Computed values

Calculations on ordered Nb₀.₅Ta₀.₅W (P4/mmm) with LDA yield a density of states within about 0.2 eV of the Fermi level of 0.606 states/eV per atom and a mean Fermi velocity of 7.692 10⁵ m/s. Calculations on Au2CuIn (P3m1) with WC (remark: doubtful) yield a density of states within about 0.2 eV of the Fermi level of 0.251 states/eV per atom. Calculations on ZrS (P4/nmm) (+2.25% shear strain between [100] and [001]) with LDA yield a density of states within about 0.2 eV of the Fermi level of 0.658 states/eV per atom. Calculations on TiHfCN (P4/mmm) with PBEsol yield a density of states within about 0.2 eV of the Fermi level of 0.283 states/eV per atom, a mean Fermi velocity of 6.882 10⁵ m/s, a shear modulus (Hill average) of 200.7 GPa, a Young's modulus (Hill average) of 483.3 GPa, an elastic constant C11 of 551.8 GPa and an elastic constant C12 of 183.8 GPa. Calculations on NiAs-type PtSb with PBEsol yield a density of states within about 0.2 eV of the Fermi level of 0.451 states/eV per atom, a mean Fermi velocity of 7.644 10⁵ m/s, a Drude plasma energy (mean over directions) of 6.494 eV, a Drude plasma energy (in the basal plane) of 6.618 eV, a Drude plasma energy (along c) of 6.239 eV and a resistivity times mean free path, ρλ (mean over directions) of 10.47 10⁻¹⁶ Ω m². Calculations on C54 titanium disilicide (Fddd) (uniaxial strain ε = +0.75% along [010]) with r2SCAN yield a density of states within about 0.2 eV of the Fermi level of 0.340 states/eV per atom, a Drude plasma energy (mean over directions) of 5.352 eV and a resistivity times mean free path, ρλ (mean over directions) of 12.15 10⁻¹⁶ Ω m². Experiment gives unstrained TiSi2 (Fddd) a plasma energy of 4.2 eV (Drude fit to optical constants). With LDA, we obtain for KSnP (P63/mmc) (on the lattice of KZnP) a density of states within about 0.2 eV of the Fermi level of 0.561 states/eV per atom. With PBE, we obtain for MoPt (Pmma) a density of states within about 0.2 eV of the Fermi level of 0.776 states/eV per atom and a mean Fermi velocity of 3.572 10⁵ m/s. With PBE, we obtain for TiCoCu₂ (P4mm) (remark: doubtful) a density of states within about 0.2 eV of the Fermi level of 0.544 states/eV per atom. Calculations on Mo₃Ru₂Al (P4/mmm) with PBE yield a density of states within about 0.2 eV of the Fermi level of 0.744 states/eV per atom. Calculations on TaC (P-62m) with PBEsol yield a density of states within about 0.2 eV of the Fermi level of 0.588 states/eV per atom, a Drude plasma energy (mean over directions) of 3.023 eV, a Drude plasma energy (in the basal plane) of 2.887 eV, a Drude plasma energy (along c) of 3.277 eV, a resistivity times mean free path, ρλ (mean over directions) of 14.47 10⁻¹⁶ Ω m² and a resistivity times mean free path, ρλ (in the basal plane) of 17.18 10⁻¹⁶ Ω m². In the lab, TaC (Fm-3m) shows a plasma energy of 7.9 eV (fit to optical phase data). Calculations on alpha-lanthanum dicarbide (uniaxial strain ε = +1% along [110]) with r2SCAN yield a density of states within about 0.2 eV of the Fermi level of 0.316 states/eV per atom, a mean Fermi velocity of 7.677 10⁵ m/s, a Drude plasma energy (mean over directions) of 5.877 eV and a resistivity times mean free path, ρλ (mean over directions) of 12.32 10⁻¹⁶ Ω m². Calculations on α-Sn (Fd-3m) (at 4 GPa) with MS2 yield a density of states within about 0.2 eV of the Fermi level of 0.019 states/eV per atom. With revTPSS, we obtain for MgCuO₂ (R3m) a density of states within about 0.2 eV of the Fermi level of 0.726 states/eV per atom and a mean Fermi velocity of 1.923 10⁵ m/s. Calculations on B19 MoIr (Pmma) with PBE (remark: doubtful: the average over energy may be far from the value at the Fermi level itself, and can even change the other way) yield a density of states within about 0.2 eV of the Fermi level of 0.701 states/eV per atom. With LDA, we obtain for Mo2SiP (P-6m2) a density of states within about 0.2 eV of the Fermi level of 0.433 states/eV per atom and a mean Fermi velocity of 4.546 10⁵ m/s. With PBEsol, we obtain for NaTiS₂ (sodium titanium disulfide) (R3̄m) a density of states within about 0.2 eV of the Fermi level of 0.621 states/eV per atom, a mean Fermi velocity of 3.115 10⁵ m/s, a shear modulus (Hill average) of 42.05 GPa, a Young's modulus (Hill average) of 104.4 GPa, an elastic constant C11 of 135.8 GPa and an elastic constant C12 of 32.52 GPa. Calculations on MoP (molybdenum phosphide) (P6̄m2) with LDA yield a density of states within about 0.2 eV of the Fermi level of 0.378 states/eV per atom, a mean Fermi velocity of 6.369 10⁵ m/s, a Drude plasma energy (mean over directions) of 5.606 eV, a Drude plasma energy (in the basal plane) of 5.308 eV, a Drude plasma energy (along c) of 6.160 eV and a resistivity times mean free path, ρλ (mean over directions) of 10.97 10⁻¹⁶ Ω m². Calculations on ordered W₀.₅Mo₀.₅N (P6̄m2) (with the lattice vectors of TiMoN₂) with PBEsol yield a density of states within about 0.2 eV of the Fermi level of 0.473 states/eV per atom, a mean Fermi velocity of 6.672 10⁵ m/s, a Drude plasma energy (mean over directions) of 7.994 eV, a Drude plasma energy (in the basal plane) of 7.468 eV, a Drude plasma energy (along c) of 8.955 eV and a resistivity times mean free path, ρλ (mean over directions) of 5.494 10⁻¹⁶ Ω m². With PW91, we obtain for L12 PtCu₃ (pressure: 6 GPa) (remark: doubtful) a density of states within about 0.2 eV of the Fermi level of 0.427 states/eV per atom and a mean Fermi velocity of 5.541 10⁵ m/s. Calculations on rock-salt hafnium monocarbide (pressure: 4 GPa) with r2SCAN yield a density of states within about 0.2 eV of the Fermi level of 0.120 states/eV per atom. With BLYP, we obtain for rock-salt ScSb (Fm-3m) (at 3 GPa) a density of states within about 0.2 eV of the Fermi level of 0.170 states/eV per atom and a mean Fermi velocity of 6.197 10⁵ m/s. With PBEsol, we obtain for CsCl-type AuZn (uniaxial strain ε = -0.5% along [111]) a density of states within about 0.2 eV of the Fermi level of 0.233 states/eV per atom, a mean Fermi velocity of 15.21 10⁵ m/s, a Drude plasma energy (mean over directions) of 9.506 eV, a Drude plasma energy (in the basal plane) of 9.484 eV, a Drude plasma energy (along c) of 9.551 eV and a resistivity times mean free path, ρλ (mean over directions) of 8.095 10⁻¹⁶ Ω m². Calculations on rock-salt niobium(IV) carbide (Fm3̄m) (pressure: 2 GPa) with LDA yield a density of states within about 0.2 eV of the Fermi level of 0.359 states/eV per atom and a mean Fermi velocity of 8.204 10⁵ m/s.